DFT results

We ran r²SCAN on Ni5B3O9F [#8] and found that its magnetization M is 0.33 Bohr magnetons per atom.

We ran PBEsol on In2AlAsSb2 [#156] (biaxially strained by +1.6% in the (0001) plane, cell otherwise fixed) and found that its mean nearest-neighbour (NN) spacing is 2.709 Å, its shortest As–X distance (X in the first shell) is 2.664 Å and its maximum first-shell As–neighbour separation r_max is 2.664 Å.

When farringtonite-type Co3P2O8 [P21/c] is calculated with r²SCAN, the highest spin magnetic moment among all atomic sites is 2.750 μ_B. Experimentally, it has an ordered moment of 3.77 μB (single crystal, for Co, 4.2 K, single-crystal neutron diffraction).

We ran LDA on Ba2BiTaO6 [#38] (relaxed from the Cm phase) and found that its calculated minimum direct band gap is 0.751 eV. In experiments on Ba2BiTaO6 (R-3), the band gap is 3.2 eV (film, 40 nm, optical absorption).

When Cd8Se3Te5 [Pm] (-1.2% uniaxial strain along [010]) is calculated with PBE, the energy relative to the unstrained structure is 0.609 meV/atom and the σ (uniaxial, tension positive) is -0.489 GPa.

We ran PBE on ZrNb5 [#10] and found that its unit-cell parameter a is 2.936 Å, its b-axis length is 4.668 Å, its unit-cell edge length c is 8.225 Å, its crystal density is 8.187 g/cc, its mean nearest-neighbour (NN) spacing is 2.838 Å and its conventional unit-cell parameter β is 90.50 deg.

When SnSSe [#156] (P3m1 site ordering, fraction of unlike pairs = 40%) is calculated with r2SCAN+D3(BJ), the calculated E_g is 1.11 eV. As measured, SnSSe (alloy, P-3m1) has a band gap of 1.59 eV (nanostructure, diffuse reflectance).

When In3P2As [Cm] (-1% biaxial strain in the (001) plane) is calculated with PBE, the mean atomic volume is 27.4 A^3/atom.

We ran LDA on a 2D sheet of CoRhS2Br2 and found that its mean nearest-neighbour (NN) spacing is 2.304 Å, its thickness t measured between outermost atomic centres is 5.480 Å, its unit-cell parameter a is 3.402 Å, its b-axis length is 4.443 Å and its mean distance between the rhodium site and the 6 closest atoms is 2.363 Å.

When Ge3C [#115] is calculated with PBEsol (remark: doubtful), the N(E) within ~0.2 eV of E_F is 0.075 states/eV per atom.

When CdV2B2O7 [R-3c] is calculated with PBE+U, the highest spin magnetic moment among all atomic sites is 1.880 μ_B.

When Ga4Al2P5Sb [#8] ((010) plane strained biaxially by +1.6%) is calculated with HSE06@PBE, the calculated minimum direct band gap is 1.184 eV.

We ran HSEsol on HfTiO4 [P21] and found that its calculated minimum direct band gap is 4.049 eV.

We ran r²SCAN on MgZn2Te3 [P63mc] and found that its calculated E_g is 1.90 eV.

When RuIr4Co3 [#3] is calculated with PBEsol, the ΔH_f is 0.06 eV per atom.

When NaMgAs [P4/nmm] (-0.75% biaxial strain in the (001) plane) is calculated with PET-OMAD-S (machine-learned potential), the mean atomic volume is 22.5 A^3/atom. In experiments on unstrained NaMgAs (P4/nmm), the volume is 23.18 Å³/atom (diffraction).

We ran r²SCAN on TiSiC2 [#156] (P3m1 site ordering, fraction of unlike pairs = 38%) (remark: doubtful: it includes the strain energy of another functional's geometry) and found that its energy relative to the P63mc ordering is -15.55 meV/atom.

We ran PBE on BaCu2PI [#107] and found that its mean atomic volume is 25.5 A^3/atom.

When Ti2P2As3Br3 [#8] is calculated with PBE+D3(BJ), the crystal density is 4.722 g/cc, the mean nearest-neighbour (NN) spacing is 2.377 Å, the unit-cell parameter a is 6.667 Å, the b-axis length is 10.87 Å, the unit-cell edge length c is 6.277 Å and the conventional unit-cell parameter β is 105.9 deg.

When Cs2ZrF4Br2 [#123] is calculated with PBEsol, the ΔH_f is -2.67 eV per atom.

When Sn2BiTaO6 [#25] is calculated with vdW-DF-C09 (remark: doubtful: it includes the strain energy of another functional's geometry), the ΔH_f is -1.81 eV per atom.

We ran PBE on Ce3GaBr3 [#221] and found that its magnetization M is 0.48 Bohr magnetons per atom.

We ran optB88-vdW on a 2D sheet of aluminum monosulfide (lattice parameters set to GaS values) and found that its calculated minimum direct band gap is 2.847 eV.

When PZT 50/50 [#99] (under uniaxial strain of -1% in the [001] direction) is calculated with GLLB-SC, the calculated E_g is 4.21 eV.

We ran PBE on Al2PSb [#160] (under uniaxial strain of -1% in the [0001] direction) and found that its mean atomic volume is 25.1 A^3/atom.

When BiAgO2 [P63/mmc] is calculated with HSE03, the calculated E_g is 1.50 eV.

When LaAgO3 [#221] (external pressure of 10 GPa) is calculated with rSCAN, the mean atomic volume is 12.6 A^3/atom.

We ran revPBE on nickel diphosphide [#58] and found that its ΔH_f is -0.34 eV per atom. In the lab, NiP2 (C2/c) shows a formation enthalpy of -129 kJ/mol (powder, thermochemical tables).

We ran GFN1-xTB (tight binding) on SiGe [#45] ((001) plane strained biaxially by +2.4%) and found that its mean atomic volume is 22.1 A^3/atom.

When Pb4GeSn3 [#3] is calculated with MS2 (remark: doubtful: it includes the strain energy of another functional's geometry), the ΔH_f is 0.21 eV per atom.

When CdI2-type hafnium diselenide (biaxially strained by -4.5% in the (0001) plane, cell otherwise fixed) is calculated with rev-vdW-DF2, the lowest zone-centre optic mode frequency (negative when imaginary) is 109.8 1/cm.

We ran SCAN on Li3La [#123] and found that its N(E) within ~0.2 eV of E_F is 1.432 states/eV per atom, its mean carrier speed at the Fermi energy is 1.814 10⁵ m/s and its energy difference ΔE with respect to the Fm-3m phase is 78.50 meV/atom.